Simulation summary

Li11N4 in Pm by r2SCAN -> density 1.65 g/cm³, cohesive energy 2.81 eV/atom, states at Fermi level 0.224 per eV per atom
Li3PaO4 in I4/mmm by HSE06 -> theoretical least direct gap 5.16 eV
CrLiCsO4 in I-4 by r2SCAN -> energy of formation -2.1 eV/atom
AlB2-type CrB2 in P6/mmm by r2SCAN -> largest atomic moment 1.91 μB, magnetisation 0.00 T, size of the spin polarisation at Fermi level 0.0 %, lead of parallel spins over the best other order -28 meV per magnetic atom; vs experiment: ordered moment = 0.5 μB (for Cr, in a cycloidal order, by neutron scattering, on a very thin sample)
orthorhombic MnCaO3 by r2SCAN+rVV10 -> theoretical band gap 1.4 eV; vs experiment: band gap = 1.55 eV (onset of optical conductivity)
Sr2ReTcO6 in I4/m by r2SCAN -> theoretical band gap 0.7 eV
MnVSe2 in Fd-3m by r2SCAN -> density 5.65 g/cm³, energy above competing phases 68 meV/atom, cohesive energy 4.17 eV/atom
TiCl in C2/m by r2SCAN+U+rVV10 -> volume 20 Å³/atom
Ga2AuMg in P63/mmc by r2SCAN -> volume 18 Å³/atom
V2AuF3 in I4/mmm by r2SCAN+U -> net moment 0.0 μB/atom
AlB2 in P6/mmm by r2SCAN -> energy of formation 0.0 eV/atom; vs experiment: formation enthalpy = -16 kcal/mol (298 K)
La2NiAu in Pmma by r2SCAN -> volume 25 Å³/atom
Ag4BiTa3O12 in R-3 by PBE -> net moment 0.0 μB/atom
Na2Rh3PdB4 in C2 by r2SCAN -> net moment 0.0 μB/atom
RhY5Si3 in P63/mcm by r2SCAN -> net moment 0.0 μB/atom
RhAgF4 in Cmmm by r2SCAN -> volume 15 Å³/atom